First-principles data

| Crystal | Space group | Case | measured | Functional | Remark | Result |
|---|---|---|---|---|---|---|
| PdAu7 | Cmmm | -2% uniaxial strain along [100] | - | PBEsol | - | density of states within about 0.2 eV of the Fermi level 0.328 states/eV per atom; uniaxial stress, positive in tension -1.723 GPa |
| Ag$_3$CrNi$_3$O$_8$ | #166 | - | - | PBE+U | - | largest spin moment on one atom 2.810 μB |
| open-framework elemental silicon (Si24) | #63 | - | - | optB86b-vdW | - | energy relative to the I-43m structure -3.53 meV/atom |
| C$_3$HfVW | #156 | - | - | r²SCAN | - | volume 10.5 Å³/atom |
| Al$_5$CuW$_2$ | #123 | +1.6% biaxial strain in the (110) plane | - | EAM (force field) | - | energy relative to the unstrained cell 4.990 meV/atom; mean in-plane stress, positive in tension 2.985 GPa |
| cubic perovskite yttrium monoaluminate | - | - | YAlO3 (Pnma): bulk modulus = 200.4 GPa | PBEsol | - | bulk modulus 216 GPa |
| BGa$_4$InN$_6$ | #8 | - | - | GFN1-xTB (tight binding) | without LO-TO splitting | highest zone-center phonon frequency 852 cm-1 |
| CdPbSe$_2$ | #123 | - | - | PET-OMAD-S (machine-learned potential) | - | volume 25.5 Å³/atom |
| ClO$_4$Tl | #216 | +2.25% biaxial strain in the (110) plane | - | GW (G₀W₀@PBE) | - | calculated band gap 6.99 eV |
| MnPtGa | P63/mmc | - | a = 4.334, c = 5.583 Å (single crystal, 300 K, single-crystal X-ray diffraction) | PBEsol | - | lattice constant a 4.295 Å; lattice constant c 5.334 Å; density 12.46 g/cm³; mean distance to the nearest neighbour 2.542 Å; shortest distance from Mn to its first shell of neighbours 2.667 Å; longest distance from Mn to its first shell of neighbours 2.816 Å |
| calcium titanium trioxide (CaTiO$_3$) | #99 | - | - | r²SCAN+D3(BJ)-ATM | without LO-TO splitting | highest zone-center phonon frequency 660 cm-1 |
| C$_3$Si$_3$Sn$_2$ | #8 | - | - | PBEsol | - | volume 15.1 Å³/atom |
| Ba$_2$Ge$_2$NiO$_7$ | #18 | - | - | PBE+U | - | formation energy -2.47 eV/atom |
| C$_4$NbTi$_3$ | #47 | -2.4% biaxial strain in the (001) plane | - | PBEsol | - | energy relative to the unstrained cell 24.99 meV/atom; mean in-plane stress, positive in tension -16.20 GPa |
| MgMnSe$_2$ | #8 | on the lattice of MgMnS2 | - | PBE | doubtful | density of states within about 0.2 eV of the Fermi level 0.303 states/eV per atom |
| AuS$_2$Sb | #99 | - | - | PBE+D3(BJ) | - | density of states within about 0.2 eV of the Fermi level 0.230 states/eV per atom; mean Fermi velocity 10.47 10⁵ m/s |